Calculated properties

| compound | space group | method | remark | volume [Å³ per atom] | measured |
|---|---|---|---|---|---|
| Ba4NP3Pd8Sb4 | I4mm, No. 107 | PET-OMat-S (machine-learned potential) | doubtful: it relaxed to a cell whose proportions differ from the given one's by over 8% | 23.2 | - |
| GeNiTiV | Pmn21, No. 31 | optB88-vdW | - | 13.9 | - |
| SeTe2Y2 | Amm2, No. 38 | optB86b-vdW | - | 35.3 | - |
| FePtNi intermetallic | P3m1, No. 156 | EAM (force field) | - | 12.1 | - |
| Li4SSe3 | P3m1, No. 156 | PET-OMat-S (machine-learned potential) | - | 18.7 | - |
| Mg4AlIn3 intermetallic | R-3m, No. 166 | PBEsol | - | 22.1 | - |
| cerium oxide (CeO2) | I41/amd, No. 141 | LDA | - | 17.3 | CeO2 (Fm-3m): volume = 13.18 Å³/atom (298 K, diffraction) |
| LiIn intermetallic | Pm-3m, No. 221 | PBEsol | - | 18.5 | LiIn (Fd-3m): volume = 19.53 Å³/atom (diffraction) |
| strontium magnesium hafnium oxide (SrMgHf2O6) | I-42m, No. 121 | SevenNet-0 (machine-learned potential) | - | 13.0 | - |
| WMo3 | Immm | PET-MAD-S 1.6 (machine-learned potential) | - | 15.9 | - |
| Br2CsI2Rb3 | I4/mmm, No. 139 | PBE | - | 50.5 | - |
| BaSrHf2O6 | Fm-3m | SevenNet-l3i5 (machine-learned potential) | - | 14.5 | - |
| Sc2TaNbO8 | P2 | MACE-MPA-0 (machine-learned potential) | - | 12.0 | - |
| In2GaAl3N6 | P31m | PBE | - | 12.5 | - |
| fcc Al | - | PBEsol | - | 16.2 | volume = 16.41 Å³/atom (diffraction) |
| Ta2GaAg5 intermetallic | P-4m2, No. 115 | PBE | - | 17.3 | - |
| anatase TiO2 | I41/amd | SevenNet-l3i5+D3(BJ) (machine-learned potential) | - | 11.5 | volume = 11.36 Å³/atom (diffraction) |
| Ag3C2LiO6 | P1, No. 1 | PBEsol | - | 11.9 | - |
| gold indium antimonide (AuInSb) | Amm2, No. 38 | PBEsol | - | 24.5 | - |
| Tl3AsSeS2 | Cm | PBEsol | - | 26.5 | - |
| Pb2SeTe | R-3m, No. 166 | PBEsol | - | 30.8 | - |
| Ge9N16Si3 | P1, No. 1 | PET-OMat-S (machine-learned potential) | doubtful: the cell isn't fully relaxed | 12.2 | - |
| ZrO2 | Pnma | r²SCAN | - | 21.2 | ZrO2 (P21/c): volume = 11.70 Å³/atom (diffraction) |
| magnesium hafnium oxide (MgHfO3) | R-3, No. 148 | MACE-MPA-0 (machine-learned potential) | - | 11.8 | - |
| CdO4Se | Cmcm, No. 63 | PBE | - | 15.1 | - |
| zinc cadmium oxide (Zn3CdO4) | Pm-3m, No. 221 | MACE-MPA-0 (machine-learned potential) | - | 11.2 | - |
| BiSSbSeTe | P2/m, No. 10 | PET-MAD-S 1.6+D3(BJ) (machine-learned potential) | - | 28.9 | - |
| scandium aluminum indium nitride (Sc2AlIn3N6) | P2/m, No. 10 | r²SCAN | - | 11.6 | - |
| scandium indium nitride (Sc5InN6) | C2/m, No. 12 | PBEsol | - | 11.4 | - |
| Cd5S4Te | R3m, No. 160 | MACE-MPA-0 (machine-learned potential) | - | 28.2 | - |
| cubic Al3Zr | - | PET-MAD-S 1.6 (machine-learned potential) | - | 17.2 | Al3Zr (I4/mmm): volume = 17.28 Å³/atom (diffraction) |
| hafnium titanium oxide (HfTiO4) | P-421m, No. 113 | MACE-MPA-0 (machine-learned potential) | - | 11.7 | - |